Simulation summary

We ran PBE+D3(BJ) on the (001) facet of Cu₃Al₂ (space group C2/m) (d_slab = 12.7 Å) and found that its work function is 4.21 eV.
We ran DFT (r2SCAN) on the (101̄0) facet of NiAs-type chromium(II) telluride (d_slab = 14.0 Å) and found that its work function is 4.63 eV.
We ran WC on the (001) facet of rock-salt titanium(III) nitride (d_slab = 10.5 Å) and found that its work function is 2.92 eV. When TiN (Fm-3m) is measured, the work function is 4.7 eV.
We ran DFT (PBE) on the (11-20) surface of CoFe (space group R-3m) (8.9 Å film) and found that its work function is 4.19 eV.
When a (001) film of TiSi2 (about 7 Å thick, with Ni for the outermost Si) is calculated with DFT (PBE), the work function is 3.87 eV.
When the (111) facet of bcc elemental iron (space group Im3̄m) (d_slab = 8.9 Å) is calculated with DFT (LDA), the work function is 4.39 eV. In experiments on it, the work function is 4.81 eV ((111) face).
When a (0001) surface slab of In (indium metal) (~8 Å thick) is calculated with DFT (PBE), the work function is 3.77 eV.
When the (112̄0) facet of Co₂NiSi₆ (space group P3̄m1) (d_slab = 7.6 Å) is calculated with DFT (PBE), the work function is 4.97 eV.
When a nanosheet of CuSe (cupric selenide) (space group P4/nmm) (N = 3 layers) is calculated with PBE+D3, the work function is 5.32 eV.
When the (100) facet of rutile vanadium(IV) oxide (d_slab = 6.9 Å) is calculated with DFT (PBEsol) (remark: doubtful), the work function is 5.59 eV. In the lab, VO2 (P21/c) shows a work function of 4.81 eV.
When the (110) surface of Ti (space group Fm-3m) (4.3 Å film) is calculated with DFT (PBE), the work function is 3.13 eV. As measured, Ti (P63/mmc) has a work function of 4.3 eV (approximate value).
We ran DFT (PBEsol) on a sheet of Ta2Pt2S6TeSe (remark: doubtful) and found that its work function is 5.02 eV.
When a (010) surface slab of TaNb₃Ru₄ (approximately 12 Å thick, indexed in the ordered unit cell, with W on the outermost Nb sites) is calculated with WC, the work function is 4.85 eV.
We ran DFT (PBEsol) on the (101) facet of Zr₂Au (space group I4/mmm) (d_slab = 12.6 Å) and found that its work function is 3.40 eV.
When the (100) surface of Nb3V (space group Pmma) (9.6 Å film) is calculated with DFT (PBEsol), the work function is 3.71 eV.
When the (010) facet of TaNbAsP (space group Imm2) (d_slab = 6.8 Å) is calculated with DFT (PBE), the work function is 4.73 eV.
When a sheet of Hf2Te3S3 (under +1% of biaxial strain in its plane) is calculated with DFT (PBEsol) (remark: doubtful), the work function is 4.50 eV.
We ran AM05 on a (110) surface slab of NiZn (~12 Å thick, outermost Zn replaced by Ag) and found that its work function is 4.67 eV.
We ran DFT (r2SCAN) on the (100) facet of TiSi (titanium monosilicide) (space group Cmmm) (d_slab = 7.3 Å) and found that its work function is 3.92 eV.
We ran DFT (r2SCAN) on the (112̄0) facet of SrAlGe (space group P6̄m2) (d_slab = 10.7 Å) and found that its work function is 3.72 eV.
We ran DFT (PBE) on the (001) facet of α-moly disilicide (space group I4/mmm) (d_slab = 15.7 Å) and found that its work function is 4.48 eV. When MoSi2 (I4/mmm) is measured, the work function is 4.5 eV (approximate mid-value of reported values).
When a sheet of TaVS5 (space group Pmm2) (2 layers) is calculated with PBE+D3(BJ) (remark: doubtful), the work function is 5.83 eV.
When the (010) facet of RuTeSe (space group Pmn2₁) (d_slab = 6.2 Å) is calculated with DFT (PBEsol), the work function is 4.74 eV.
We ran DFT (LDA) on a sheet of VSnS4 (space group P2/m) (3 layers) and found that its work function is 6.17 eV.